## rhombohedral LiScSn2O6 in R3, -1.2% [0001] uniaxial strain
r²SCAN results
remark: without LO-TO splitting
highest phonon wavenumber at q = 0 (without LO–TO splitting): 707 cm-1

## tetragonal CuAg in I41/amd
WC results
electronic density of states near the Fermi level (within about 0.2 eV): 0.298 states/eV per atom
mean Fermi speed: 11.20 10⁵ m/s

## rhombohedral Sc4Pt3 in R-3m
SevenNet-l3i5 (machine-learned potential) results
formation energy from the elements: -1.13 eV atom⁻¹

## Hf2TiS6 in P-3m1, -2% biaxial strain in the (0001) plane
rev-vdW-DF2 results
theoretical band gap: 0.30 eV

## tetragonal Sc2PdAu3 in P4mm
HSE06 results
lowest optical phonon frequency at Γ (imaginary shown as negative): 68.61 cm-1

## ZnSnP2 in P-4m2
GW (G₀W₀@HSE06) results
theoretical lowest direct band-gap energy E_dir: 1.534 eV
measured: ZnSnP2 (I-42d): band gap = 1.45 eV (298 K)

## PbCl2-type calcium fluoride
LDA results
atomic volume: 11.5 Å³/atom
measured: CaF2 (Fm-3m): volume = 13.59 Å³/atom (298 K, diffraction)

## trigonal Ge3SeTe2 in P3m1, +1.2% (0001) biaxial strain
GLLB-SC results
theoretical band gap: 1.04 eV

## orthorhombic VCr3B2 in Fmm2
PET-OMat-S (machine-learned potential) results
remark: without LO-TO splitting
highest phonon wavenumber at q = 0 (without LO–TO splitting): 638 cm-1

## tetragonal AgCu5 in P4/mmm, pressurized to 20 GPa
HSE06 results
electronic density of states near the Fermi level (within about 0.2 eV): 0.212 states/eV per atom

## rhombohedral GaAl2BAs4 in R3m
LDA results
conduction-band effective mass: 0.10 m_0

## rhombohedral InB4N2As3 in R3m
r²SCAN results
electronic density of states near the Fermi level (within about 0.2 eV): 0.125 states/eV per atom

## monoclinic FePtNi10 in C2/m, -0.8% [010] uniaxial strain
EAM (force field) results
strain energy Es: 0.240 meV/atom
uniaxial normal stress (compression negative): -0.869 GPa

## orthorhombic CsAlSe2 in Ama2
r²SCAN results
density: 3.401 g cm⁻³
mean NN distance: 2.707 Å
a-axis length: 6.124 Å
lattice parameter b: 13.13 Å
cell parameter along the c axis: 7.721 Å
mean Se-site bond distance (CN = 2): 2.395 Å

## tetragonal LaZrAs in P4/nmm
PBEsol results
bulk modulus B0: 84 GPa

## tetragonal ordered AlP0.75As0.25 in P-4m2, -0.8% [100] uniaxial strain
PBEsol results
strain energy Es: 0.514 meV/atom
uniaxial normal stress (compression negative): -0.957 GPa

## rhombohedral Ba2Rh2Si in R-3m
HSE06 results
atomic volume: 30.4 Å³/atom

## CsKSb2SSe3 in P1, -1.5% biaxial strain in the (001) plane
r²SCAN+D3(BJ)-ATM results
mean electronic dielectric constant ε∞: 5.222
orientationally averaged refractive index in the long-wavelength limit: 2.285

## orthorhombic Rb2Na2HfTe4 in C222, same cell size and shape as Cs2Na2HfTe4
GW (G₀W₀@r²SCAN) results
theoretical lowest direct band-gap energy E_dir: 3.719 eV

## Zr6C2B in P-31m
optB88-vdW results
theoretical band gap: 0.00 eV

## rhombohedral Mg2Cd4ZnS7 in R3m
r²SCAN results
remark: doubtful
lattice thermal conductivity parallel to c (300 K): 6.276 W m⁻¹ K⁻¹

## cubic CrIr3 in Pm-3m, (110) in-plane biaxial strain of +1.5%, no out-of-plane cell relaxation
LAK results
net spin moment: 0.33 μB per atom

## K2InBiCl6 in R3, +1.12% shear strain between [11-20] and [0001]
r²SCAN results
theoretical lowest direct band-gap energy E_dir: 2.663 eV

## Y4Se3SCl4 in Fmm2, +1.5% shear strain between [100] and [001]
DSH results
theoretical lowest direct band-gap energy E_dir: 4.270 eV

## hexagonal ordered Si0.5Ge0.5 in P-6m2, under +2.4% shear between [0001] and [11-20]
Tersoff (force field) results
strain energy Es: 1.914 meV/atom
shear stress component: 1.198 GPa

## orthorhombic AgSbS in Pmn21
HSE06 results
remark: without LO-TO splitting
highest phonon wavenumber at q = 0 (without LO–TO splitting): 334 cm-1

## orthorhombic iron monoboride in Cmcm, +2.4% (001) biaxial strain
HSE06 results
remark: doubtful: the cells may be in different spin or electronic states, so their differences needn't come from the stated change
net spin moment: 1.44 μB per atom
measured: unstrained FeB (FeB type, Pnma): saturation moment per atom = 0.56 μB (bulk magnetic measurements)

## monoclinic CaTi2S5 in C2
r²SCAN0 results
theoretical lowest direct band-gap energy E_dir: 2.408 eV

## cubic MnIrTe in F-43m
HSE06 results
formation energy from the elements: -0.36 eV atom⁻¹

## tetragonal LuGeS in P4/nmm
r²SCAN results
atomic volume: 19.7 Å³/atom

## tetragonal LaHg3Al in I4mm, same cell size and shape as LaZn3Al
PBEsol results
remark: without LO-TO splitting
highest phonon wavenumber at q = 0 (without LO–TO splitting): 441 cm-1

## monoclinic PbSnSTe in P21/m
PBE0-1/3+SOC results
theoretical band gap: 1.70 eV